Computed values

| Crystal | Space group | System | Functional | Remark | Result | measured |
|---|---|---|---|---|---|---|
| orthorhombic Zn2AsN3 | Cmc21 | - | r2SCAN meta-GGA | - | K0 170 GPa | - |
| trigonal Zr2N | P-31m | - | r2SCAN meta-GGA | - | calculated bandgap energy 0.00 eV | - |
| tetragonal ordered Mg0.5Hg0.5Te | I-42d | wavelength: 355, thickness: 2000, diameter: 80, bias: 5, gap: HSE06, bands: semilocal | AMSET (on r²SCAN's bands) | - | μn (photodiode) 239.0 cm²/Vs; mobility μp of holes in the photodiode material 20.4 cm²/Vs | - |
| triclinic SrGaSbO5 | P-1 | - | r2SCAN meta-GGA | - | formation enthalpy -2.27 eV/atom | - |
| tetragonal HgBeTe2 | I-42d | - | HSE06 hybrid DFT | - | lattice contribution to the thermal conductivity at 300 K, maximum over all directions (Boltzmann transport, HSE06) 2.38 W/(m K); increase in lattice thermal conductivity on isotopic purification at 300 K (HSE06) 0.64 % | - |
| tetragonal CsNaTe | P4/nmm | - | strained cells' levels (r²SCAN, without spin-orbit coupling) | - | hole deformation potential 1.4 eV | - |
| orthorhombic La3HgO | Imma | - | r2SCAN meta-GGA | - | volume per atom 25.9 Å³/atom | - |
| orthorhombic Ho2Pt8B | Amm2 | - | phonons alone in r²SCAN, at 300 K | - | mean free path of conduction electrons at 300 K with the r2SCAN meta-GGA 5.4 nm | - |
| (2 0 1) tetragonal La2Pd2O5 surface | P42/m | - | r2SCAN meta-GGA | - | γ_surf 1.20 J/m2 | - |
| tetragonal Lu2PtN2 | I4/mmm | - | r2SCAN meta-GGA | - | formation enthalpy -1.65 eV/atom | - |
| orthorhombic zirconia (ZrO2) | Pca21 | - | r2SCAN meta-GGA | without LO-TO splitting | ω_max(Γ) 724 1/cm | ZrO2 (monoclinic, P21/c): highest zone-centre phonon 753 cm⁻¹ (powder, Raman spectroscopy) |
| tetragonal NaInTe2 | I4/mcm | - | G₀W₀@r²SCAN (with r²SCAN's spin-orbit coupling added) | - | calculated offset of the smallest direct gap above the band gap in G0W0 with SOC 0.27 eV | - |
| orthorhombic Li2Ga2GeS6 | Fdd2 | - | r2SCAN meta-GGA | - | mass density 2.89 g/cm^3; decomposition energy (negative if stable) 32 meV per atom; cohesive energy 3.70 eV/atom | - |
| orthorhombic strontium titanate (SrTiO3) | Amm2 | wavelength: 589 | HSE06 with independent particles, at long wavelengths | - | static refractive index (HSE06, independent-particle approximation) 2.14; zero-frequency IPA birefringence from the HSE06 band structure 0.013 | SrTiO3 (cubic, Pm-3m): refractive index 2.4082 (at 589 nm); SrTiO3 (phase not stated): size of the birefringence 0.0024 (single crystal, fully 18O-substituted, approximate low-temperature maximum, under 1.40 kV/cm along [110], rotating analyzer) |
| DyRu2B | Pnma | temperature: 600 | r2SCAN meta-GGA | - | four-phonon scattering fraction for heat-carrying modes at 600 K from the Boltzmann transport equation with r2SCAN 5.2 %; cutoff MFP giving half of the total lattice thermal conductivity at 600 K by the BTE with the r2SCAN meta-GGA 14.7 nm | - |
| perovskite lanthanum rhodate | - | no spin | r2SCAN meta-GGA | - | volume per atom 12.5 Å³/atom | LaRhO3 (Pnma): volume 12.43 Å³/atom (294 K, diffraction) |